Q: What does GW (G₀W₀@PBE) give for löllingite (iron diarsenide)?
A: The calculated smallest valence-to-conduction band gap at the same k-point is 0.681 eV.

Task: estimate the PBEsol result for barium metatitanate (Amm2, No. 38).
Answer: cell volume per atom 13 Å³/atom
Experiment gives BaTiO3 (Amm2) a volume of 12.87 Å³/atom (diffraction).

Task: estimate the PET-OMat-S (machine-learned potential) result for MnCoPd$_3$Ni$_3$ (P$\bar{4}$m2, No. 115).
Answer: compression modulus 155 GPa

Task: estimate the PBEsol result for In$_2$GaAl$_3$N$_6$ (Cm, No. 8).
Answer: cell volume per atom 12 Å³/atom